PET-OMAD-S (machine-learned potential) gives Ca2VN3 (C2/c) (+0.75% biaxial strain in the (001) plane) a volume per atom of 13.8 A^3/atom. In the lab, unstrained Ca2VN3 (C2/c) shows a volume of 14.09 Å³/atom (293 K, diffraction). LDA predicts that NaCl-type LiI (at 3 GPa) has a volume per atom of 22.3 A^3/atom. Experiment gives LiI (Fm-3m) at ambient pressure a volume of 27.00 Å³/atom (diffraction). GFN1-xTB (tight binding) gives ZrTi3N4 (Cmmm) a volume per atom of 9.4 A^3/atom. PBEsol predicts that rhombohedral bismuth aluminum sulfide (BiAlS3) (No. 161) has a volume per atom of 20.9 A^3/atom. r2SCAN gives cubic Sc6Al2CN (No. 225) a volume per atom of 17.6 A^3/atom. PBEsol predicts that cubic sodium lithium manganese sulfide (NaLiMn4S8) (No. 216) has a volume per atom of 17.3 A^3/atom. PBEsol predicts that Sn3Si5 (P-43m) (-1.2% uniaxial strain along [111]) has a volume per atom of 24.8 A^3/atom. SevenNet-l3i5 (machine-learned potential) gives cubic perovskite PbZrO3 (relaxed from Pmmm) a volume per atom of 14.9 A^3/atom. In the lab, PbZrO3 (Pbam) shows a volume of 14.25 Å³/atom (300 K, diffraction). PET-OMat-S (machine-learned potential) gives tetragonal calcium iron sulfide (CaFe2S4) (No. 141) (at 6 GPa) a volume per atom of 16.4 A^3/atom. PBE gives Li6CS (P-6m2) (+3% biaxial strain in the (0001) plane) a volume per atom of 13.2 A^3/atom. PBE+D3(BJ) predicts that trigonal tungsten molybdenum rhenium sulfide (WMo2ReS8) (No. 156) (biaxially strained by +3.6% in the (0001) plane) has a volume per atom of 18.2 A^3/atom. PBE gives Sn3Ge4Si3 (R3m) a volume per atom of 26.6 A^3/atom.